According to MACE-MPA-0+D3(BJ) (machine-learned potential), sulfur replacing selenium (S_Se) (site 1 of 5) in Cd8Se5Te3 (Cm) (1 out of 10) has a substitutional energy of -0.12 eV. At the TPSS level, Ge3IrLa (I4mm) shows an average DOS within approximately ±0.4 eV of the Fermi level of 0.322 states/eV per atom. At the PBE level, a (010) film of AlBN2 (about 10 Å thick (on the ordered crystal's own axes), with Sc for the outermost Al) shows an electron affinity of 2.03 eV. According to r2SCAN, a neutral scandium vacancy defect (Vac_Sc) (site 1 of 3) in AlN5Sc3Y (Cm) (50-site supercell, all Δμ = 0 relative to the elemental phases) has a defect formation energy of 9.48 eV. At the LDA level, SSeTi (P3m1) shows an average DOS within approximately ±0.2 eV of the Fermi level of 0.269 states/eV per atom and an average electron speed at the Fermi level of 3.718 10⁵ m/s. According to PBE, CN2Nb3 (P-6m2) has a c33 of 761.3 GPa and a c44 of 156.7 GPa. At the PBEsol level, a neutral Zr vacancy in reidite (ZrSiO4) (I41/a) (24-atom cell) shows a net magnetic moment of the simulation cell (spin only) of 4 μB and a largest on-site spin moment of 0.475 μB. In experiments on In2Te3 (F-43m), the formation enthalpy is -45.8 kcal/mol, or -0.397 eV/atom (298 K). At the PBE+D3(BJ) level, Bi2Te3-type In2Te3 shows a formation energy per atom of -0.25 eV/atom. At the PBEsol+SOC level, a free-standing 2D crystal of Cl2Zr shows an electron affinity of 2.97 eV. Measurements on CdO3Ti (R-3) find a volume of 11.85 Å³/atom (diffraction). At the MACE-MPA-0 (machine-learned potential) level, ilmenite CdO3Ti (R-3) shows an atomic volume of 12.2 Å³/atom. At the PBEsol level, a neutral tantalum antisite on the hafnium site (Ta_Hf) in C5Hf2Ta3 (Immm) (30 atoms per supercell) shows an average outward displacement of the defect's nearest neighbors of -0.032 Å and a largest displacement of a host atom of 0.036 Å. According to MACE-MPA-0+D3(BJ) (machine-learned potential), a neutral oxygen self-interstitial (O_i) in PbSb2O6-type O6Sb2Sr (P-31m) (27-site supercell, all Δμ = 0 relative to the elemental phases) has a defect formation energy of 1.51 eV.